Calculated properties

With HISS, we obtain for a neutral In vacancy defect in AlIn2ScN4 (Amm2) (cell size N_atoms = 32) a calculated largest energy gap near the Fermi level of 1.729 eV, a calculated ε(lowest unoccupied) − ε(highest occupied) of 1.729 eV, a net spin magnetic moment per cell of 3 Bohr magnetons and a maximum local spin moment of 0.732 Bohr magnetons. Calculations on Y2LuScO6 (P-6m2) with HSE yield a calculated largest energy gap near the Fermi level of 4.859 eV and a calculated ε(lowest unoccupied) − ε(highest occupied) of 4.859 eV. Calculations on a neutral I vacancy defect in HfTeHI (R3m) (cell size N_atoms = 28) with HSE06+D3(BJ) yield a calculated largest energy gap near the Fermi level of 0.790 eV, a calculated ε(lowest unoccupied) − ε(highest occupied) of 0.134 eV, a net spin magnetic moment per cell of 0.998 Bohr magnetons and a maximum local spin moment of 0.118 Bohr magnetons. Calculations on Se substituting for Br in Cs2CuBrCl6 (I4/mmm) (1 in 4) with HSE yield a calculated largest energy gap near the Fermi level of 0.282 eV. Calculations on Sb on the Ga site in alpha-silver gallium oxide (R-3m) (1-in-7 replacement) with DD-r2SCANH yield a calculated largest energy gap near the Fermi level of 1.036 eV and a calculated ε(lowest unoccupied) − ε(highest occupied) of 0.000 eV. Experiment gives undoped AgGaO2 (3-layer polytype, R-3m) a band gap of 2.5 eV (powder, diffuse reflectance). With DD-RSH-CAM, we obtain for Ru on the Nb site in VNbO5 (Pnma) (1-in-4 replacement) (remark: doubtful: the moment doesn't fit the electron count, so bands are partly filled on this k-mesh) a calculated largest energy gap near the Fermi level of 0.676 eV, a calculated ε(lowest unoccupied) − ε(highest occupied) of 0.000 eV, a net spin magnetic moment per cell of 2 Bohr magnetons and a maximum local spin moment of 1.318 Bohr magnetons. Calculations on Hg on the Cd site in wurtzite-stannite copper cadmium germanium sulfide (1-in-4 replacement) with HSE yield a calculated largest energy gap near the Fermi level of 1.527 eV and a calculated ε(lowest unoccupied) − ε(highest occupied) of 1.527 eV. Experimentally, undoped Cu2CdGeS4 (Pmn21) has a band gap of 2.04 eV (powder, external quantum efficiency edge). With HSE, we obtain for a neutral S antisite on the Ge site (site 7 of 7) in Ge7S2SeTe4 (Cm) (cell size N_atoms = 42) a calculated largest energy gap near the Fermi level of 0.294 eV and a calculated ε(lowest unoccupied) − ε(highest occupied) of 0.000 eV. Calculations on Te on the Se site (site 4 of 7) in Sn3HfSSe7 (P3m1) (1-in-21 replacement) with HSE06+D3(BJ) yield a calculated largest energy gap near the Fermi level of 1.042 eV and a calculated ε(lowest unoccupied) − ε(highest occupied) of 1.042 eV. Calculations on Bi on the Sb site in Mn2La3Sb3O14 (R-3m) (1-in-6 replacement) with HISS yield a calculated largest energy gap near the Fermi level of 2.586 eV, a calculated ε(lowest unoccupied) − ε(highest occupied) of 2.586 eV, a net spin magnetic moment per cell of 18 Bohr magnetons and a maximum local spin moment of 4.489 Bohr magnetons. Calculations on a neutral S antisite on the Se site (site 2 of 3) in Zn7SSe6 (Imm2) (cell size N_atoms = 28) with EV93 yield a calculated largest energy gap near the Fermi level of 2.024 eV and a calculated ε(lowest unoccupied) − ε(highest occupied) of 2.024 eV. Calculations on Ge on the Al site (site 1 of 2) in Al3Sc4N7 (C2/m) (1-in-9 replacement) with DFT-LDA yield a calculated largest energy gap near the Fermi level of 0.585 eV and a calculated ε(lowest unoccupied) − ε(highest occupied) of 0.000 eV.